WB4 [P63/mmc] by PBE+D3 => volume 8.1 Å³ per atom
GdScO3 [Pnma] by DFT-PBE => formation energy -3.50 eV per atom
tetragonal WSi2 [I4/mmm] by r²SCAN+rVV10 => lattice constant a 3.206 Å, lattice constant c 7.795 Å; vs lab value: a = 3.21, c = 7.88 Å (tetragonal)
beta-PbO$_2$ [P4$_2$/mnm, tetragonal] by HSE06+D3 => volume 13.6 Å³ per atom; vs lab value: volume = 13.88 Å³/atom (diffraction)
α-Bi$_2$O$_3$ by DFT (r2SCAN) => cohesive energy 3.87 eV per atom; vs lab value: cohesive energy = 3.61 eV per atom (heats of formation)
monoclinic B$_4$C [Cm, monoclinic] by r²SCANh => computed band gap 3.80 eV; vs lab value: B4C (icosahedral, R-3m): band gap = 2.0 eV
Heusler Co2MnSi [Fm-3m] by rVV10 => magnetic moment 1.25 μB per atom; vs lab value: saturation moment per atom = 1.225 μB
monoclinic Tl$_2$TeI$_6$ [P2$_1$/c, monoclinic] by PBE0 => volume 43.6 Å³ per atom; vs lab value: volume = 40.12 Å³/atom (diffraction)
orthorhombic Pb$_3$Bi$_2$S$_6$ [Cmcm, orthorhombic] by revTPSS => volume 25.9 Å³ per atom; vs lab value: volume = 25.89 Å³/atom (diffraction)
beta-GaS by r²SCANh => computed band gap 2.64 eV; vs lab value: band gap = 2.5 eV
β-SrCN$_2$ by DFT (r2SCAN) => volume 17.2 Å³ per atom; vs lab value: volume = 17.12 Å³/atom (293 K, diffraction)
rock-salt PbSe [Fm-3m] by B3LYP => highest phonon at Γ with LO-TO splitting 143 cm⁻¹, LO phonon at Γ 143 cm⁻¹; vs lab value: zone-centre LO phonon = 133 cm⁻¹ (NaCl type, 300 K)